r2SCAN+D3(BJ)-ATM gives Ta substituting for W (site 1 of 4) in TiW7 [Cmmm] (7.14% Ta) a density of states within about 0.4 eV of the Fermi level of 0.563 states/eV per atom.
DFT (PBE) predicts that the $\mathrm{H_{i}}^{×}$ defect in ordered Si$_{0.5}$Sn$_{0.5}$ [P1] (32-atom cell, Si-rich) (remark: doubtful: it includes the strain energy of another functional's geometry) has a defect formation energy of 1.0 eV.
optB88-vdW gives a sheet of TaMoSe4 a work function of 5.7 eV.
DFT (PBE) gives the $\mathrm{V_{Al}}^{×}$ defect in theta-Al$_2$Cu (24-atom cell, Cu-rich) a defect formation energy of 1.1 eV.
DFT-LDA gives a (0001) thin film of VSi$_2$ (about 10 Å thick, with Ta for the outermost V) (remark: doubtful) a density of states within about 0.2 eV of the Fermi level of 0.700 states/eV per atom.
As measured, CuAl0.5Ga0.5O2 (alloy, R-3m) has a band gap of 2.84 eV (optical absorption). HSE06 hybrid DFT predicts that Cu2AlGaO4 [P-3m1] has a calculated widest gap near the Fermi level of 2.668 eV and a calculated gap between filled and empty levels of 2.668 eV.
DFT (PBEsol) predicts that the $\mathrm{V_{C}}^{×}$ defect (site 1 of 2) in SnC [P6$_3$mc] (32-atom cell) has a largest spin moment on one atom of 0.002 μB.
DFT-LDA predicts that a (001) slab of CrB-type VB (10.4 Å film) (remark: doubtful: it includes the strain energy of another functional's geometry) has a surface energy of 4.4 J/m2.
When TiC (Fm-3m) is measured, the formation enthalpy is -44.1 kcal/mol (298 K, composition TiC0.996, corrected with newer TiO2 formation heat, combustion calorimetry). DFT (PBE) predicts that zincblende TiC [F$\bar{4}$3m] (remark: doubtful: it includes the strain energy of another functional's geometry) has an energy of formation of -0.2 eV/atom.
As measured, MgZn3O4 (alloy, P63mc) has a band gap of 3.83 eV (film, optical absorption). HSE06@PBE gives MgZn3O4 [Amm2] a calculated smallest direct gap of 2.994 eV.
DFT (PBEsol) gives ordered Al$_{0.8}$In$_{0.2}$P$_{0.6}$Sb$_{0.4}$ [Cm] a volume of 25 Å³/atom.
SevenNet-0 (machine-learned potential) gives the (100) surface of perovskite YTiO3 [Pnma] (5.7 Å film) a surface energy of 1.0 J/m2.
PET-MAD-S 1.6 (machine-learned potential) gives a (010) slab of Hg$_3$S$_2$Se [Cm] (19.0 Å film) a surface energy of 0.2 J/m2.
DFT (PBE) predicts that a (100) slab of Ca$_4$AsSbO [I4mm] (9.1 Å film) has an ionization energy of 2.8 eV.
Experiment gives Mg0.5Zn0.5O (alloy, P63mc) a band gap of 4.5 eV (film). HSE06 hybrid DFT gives ordered Mg$_{0.5}$Zn$_{0.5}$O [C2/m] a calculated band gap of 4.1 eV.
revPBE gives the $\mathrm{As_{Te}}$ defect (10-fold site) in K$_5$Te$_3$ [P$\bar{1}$] (1 in 12) (remark: doubtful: it includes the strain energy of another functional's geometry) a substitution energy of 2.1 eV.
DFT (PBE) gives a (100) slab of Hf$_3$Ge$_2$ [P4/mbm] (10.6 Å film) a density of states within about 0.2 eV of the Fermi level of 0.808 states/eV per atom.
DFT (PBEsol) gives a (110) slab of BeZnO$_2$ [I$\bar{4}$2d] (7.6 Å film) (remark: doubtful: it includes the strain energy of another functional's geometry) a surface energy of 1.6 J/m2.
r2SCAN meta-GGA predicts that TiIrSi$_2$ [P2$_1$/m] has a calculated band gap of 0.0 eV.
MACE-MPA-0 (machine-learned potential) gives a (001) slab of NiNbO$_4$ [P2/c] (7.5 Å film) a surface energy of 1.0 J/m2.
DFT (PBEsol) gives Ba$_2$PtAuAs$_2$ [P$\bar{6}$m2] a lattice constant a of 4.399 Å and a lattice constant c of 9.372 Å.
PBE0@PBE predicts that Al4PAs3 [Cm] has a calculated band gap of 3.0 eV.
PET-OMat-S (machine-learned potential) predicts that a (100) slab of Li$_2$Sn$_5$ [P4/mbm] (15.2 Å film) has a surface energy of 0.4 J/m2.
DFT (PBEsol) predicts that RuCoSi$_2$ [P2$_1$] has an energy of formation of -0.7 eV/atom.